DFT results

| crystal | symmetry | case | functional | remark | result | lab value |
|---|---|---|---|---|---|---|
| ordered GaP0.25As0.25Sb0.5 | Cm, monoclinic | - | r²SCAN | - | volume 25.1 Å³ per atom | - |
| BaMoBiO6 | P312 | - | PET-OMat-S (machine-learned potential) | - | lowest optical phonon at the zone centre (negative if imaginary) 54.35 cm⁻¹ | - |
| Mn2CoGe | F-43m, cubic | at 16 GPa | r²SCAN | doubtful | volume 11.0 Å³ per atom | - |
| TlInCdGeTe4 | I222, orthorhombic | on the lattice of TlInCdGeSe4 | PBEsol | - | density of states within about 0.2 eV of the Fermi level 0.169 states/eV per atom; shear modulus (Hill average) 23.34 GPa; Young's modulus (Hill average) 61.17 GPa; Poisson's ratio (Hill average) 0.310; longitudinal speed of sound in a polycrystal 3.233 km/s; transverse speed of sound in a polycrystal 1.695 km/s | - |
| Cu2SiSe3 | Cc, monoclinic | -2.4% biaxial strain in the (010) plane | PBEsol | - | mean electron mass 0.08 electron masses | - |
| LaCu2Ga2 | P4/nmm | on the lattice of LaIr2Ga2 | PET-OMat-S (machine-learned potential) | - | bulk modulus 70 GPa | - |
| Cs3RbSe2 | Ibam | - | SevenNet-0+D3(BJ) (machine-learned potential) | - | transverse speed of sound in a polycrystal 1.143 km/s; elastic Debye temperature 105.4 K | - |
| Fe2Pd5Ni2Si | P4/mmm | - | PBEsol+SOC | - | net moment 0.85 μB per atom | - |
| ScBi3Se2Te4 | Imm2, orthorhombic | - | PBEsol | - | density of states within about 0.2 eV of the Fermi level 0.478 states/eV per atom | - |
| hafnium(IV) chloride | P2/c, monoclinic | - | LDA | - | computed band gap 3.68 eV | - |
| AgYPo2 | Imma, orthorhombic | - | PET-MAD-S 1.6 (machine-learned potential) | - | energy of formation -0.68 eV per atom | - |
| TlSnSbBr6 | P312, trigonal | - | r²SCAN | - | computed band gap 2.29 eV | - |
| Zr2Si5C7 | R3m, rhombohedral | - | PBEsol | - | energy of formation -0.06 eV per atom | - |
| Ag12AuSb3 | Fmm2 | - | HSE06 | doubtful: the average over energy may be far from the value at the Fermi level itself, and can even change the other way | density of states within about 0.4 eV of the Fermi level 0.206 states/eV per atom | - |
| MoNi3 | Pmmm | - | LDA | doubtful: it includes the strain energy of another functional's geometry | energy of formation -0.04 eV per atom | - |
| SrSc2S4 | I422 | on the lattice of SrAl2S4 | DD-r2SCANH | - | computed smallest direct gap 2.946 eV | - |
| MgHg2Te3 | Imm2, orthorhombic | - | PBEsol | doubtful | computed band gap 0.19 eV | - |
| KRb2Pb2Cl8 | P-1, triclinic | - | PET-MAD-S 1.6 (machine-learned potential) | - | lowest optical phonon at the zone centre (negative if imaginary) 30.11 cm⁻¹ | - |
| Co3Ni | P63/mmc | - | TPSS | - | net moment 1.39 μB per atom | - |
| Co4Ag3 | R-3m, rhombohedral | -0.75% uniaxial strain along [11-20] | PET-OMat-S (machine-learned potential) | - | volume 13.9 Å³ per atom | - |
| LiHTe | Pmc21 | +0.75% biaxial strain in the (100) plane | rev-vdW-DF2 | - | hole mass (harmonic mean over directions) 0.508 m_e; energy relative to the unstrained cell 0.212 meV/atom; mean in-plane stress, positive in tension 0.207 GPa | - |
| CrAu3 | Pm-3m, cubic | - | LDA | - | volume 16.0 Å³ per atom | - |
| ordered Zr0.8Ti0.2Mg | P4/mmm, tetragonal | - | PBEsol | - | density of states within about 0.2 eV of the Fermi level 0.683 states/eV per atom | - |
| PdCo2Pt5Ni2 | P2/m, monoclinic | +2% uniaxial strain along [100] | PBEsol | - | net moment 0.70 μB per atom | - |
| Ba2FePtO6 | Fm-3m, cubic | +1.6% biaxial strain in the (110) plane | r²SCAN | - | net moment 0.60 μB per atom | - |
| zirconium orthogermanate | I41/a, tetragonal | +2.25% shear strain between [100] and [001] | HSE06+BSE | - | binding energy of the lowest direct exciton 0.493 eV; energy of the lowest bright exciton 5.453 eV; refractive index at 589 nm with excitons 2.187 | - |
| Sr3NiO4 | Pm-3m, cubic | - | r²SCAN | not the ground state | computed band gap 0.74 eV | - |
| Ti2TaV3C4 | P-3m1, trigonal | - | optB86b-vdW | doubtful: it includes the strain energy of another functional's geometry | energy of formation -0.52 eV per atom | - |
| Sr2Ta3O8 | C2/m, monoclinic | - | r²SCAN | - | density 7.464 g/cm³; mean distance to the nearest neighbour 2.100 Å; lattice constant a 12.04 Å; lattice constant b 6.362 Å; lattice constant c 5.217 Å; β of the conventional cell 109.6 ° | - |
| Li2CuIn | F-43m | - | MACE-MPA-0 (machine-learned potential) | - | bulk modulus 43 GPa | - |
| Sc2TeS | R3m | -1% biaxial strain in the (10-10) plane | LDA | - | computed band gap 0.00 eV | - |
| SrGa2O4 | Pnma | - | r²SCAN | - | volume 11.1 Å³ per atom | SrGa2O4 (P21/c): volume 14.42 Å³/atom (diffraction) |